Computed values

Calculations on Mg₂SeS (#129) (superlattice with 2/2 periodicity) with r2SCAN yield a D_calc of 3.492 g/cm^3, an average nearest-neighbor distance of 2.592 Å, a cell parameter a of 3.775 Å, a unit-cell edge length c of 10.65 Å, an average distance from Se to its 6 nearest neighbors of 2.697 Å and an average distance from S to its 6 nearest neighbors of 2.638 Å.
With PBE, we obtain for MnFeNi₂Ge₂ (#164) (superlattice with 1/1 periodicity) a net spin moment of 0.87 μB per atom.
Calculations on AgPtCuAl (#123) (superlattice with 1/1 periodicity) with PBE yield a density of electronic states g(E) within roughly 0.4 eV on either side of the Fermi level of 0.288 states/eV per atom.
Calculations on AlInGa₂N₂As₂ (#25) (superlattice with 1/1 periodicity) with PBEsol yield a heat of formation of -0.19 eV atom⁻¹.
Calculations on a 2D sheet of TaSe₂ (parallel-stacked bilayer with Se in the hollow position) with PBE+D3(BJ) yield a cell parameter a of 3.431 Å, an average nearest-neighbor distance of 2.598 Å, a vertical height h between the lowest and highest atoms of 9.665 Å and a centre-to-centre interlayer spacing of 6.296 Å.
Calculations on 4H-ZnSe (P63mc) with LDA yield a hole conductivity effective mass (directional harmonic mean) of 0.237 m₀. Experiment gives ZnSe (F-43m) a hole mass of 0.6 m_e (density-of-states).
With RPBE, we obtain for hexagonal NiSe (#194) a density of electronic states g(E) within roughly 0.4 eV on either side of the Fermi level of 0.785 states/eV per atom.
Calculations on C15 HfNi₂ with MACE-MPA-0 (machine-learned potential) yield a heat of formation of -0.48 eV atom⁻¹.
With GW (G₀W₀@PBEsol), we obtain for InAlP₂ (#115) a calculated band gap of 2.18 eV. As measured, Al0.5In0.5P (alloy, F-43m) has a smallest direct gap of 2.61 eV (film, 6e+17 carriers per cm³, p-type cladding layer in laser structure, photoreflectance).
With r2SCAN, we obtain for In₂ScGaN₄ (#156) (superlattice with 1/1 periodicity) a calculated band gap of 1.29 eV.
With PW91, we obtain for a sheet of SnBiSbTe4 (two layers, turned 180°, Te over a deeper Te) an electron affinity of 4.08 eV.
Calculations on body-centered tetragonal In with PBE (remark: doubtful: the cell's symmetry or starting geometry may have kept it from a lower structure) yield a cell parameter a of 3.470 Å, a unit-cell edge length c of 4.570 Å and an average nearest-neighbor distance of 3.353 Å. When it is measured, a = 3.253, c = 4.947 Å (In type, tI2, 298 K).
Calculations on a 2D sheet of InTe (double layer, 180° relative rotation, Te facing a hollow of the other layer) with PBE+D3 yield a calculated minimum direct energy gap of 1.010 eV.
With PBE, we obtain for Ta2CN (P-6m2) (3 + 3 superlattice) a D_calc of 14.28 g/cm^3, an average nearest-neighbor distance of 2.234 Å, a cell parameter a of 3.004 Å, a unit-cell edge length c of 17.31 Å, an average distance from N to its 6 nearest neighbors of 2.260 Å and an average distance from C to its 6 nearest neighbors of 2.252 Å.
Calculations on Re3Ga (I4/mmm) with PBEsol yield a heat of formation of 0.26 eV atom⁻¹.
With r2SCAN, we obtain for alpha-SnTe a cell volume per atom of 32.6 Å³/atom. Measurements on SnTe (Fm-3m) find a volume of 31.55 Å³/atom (diffraction).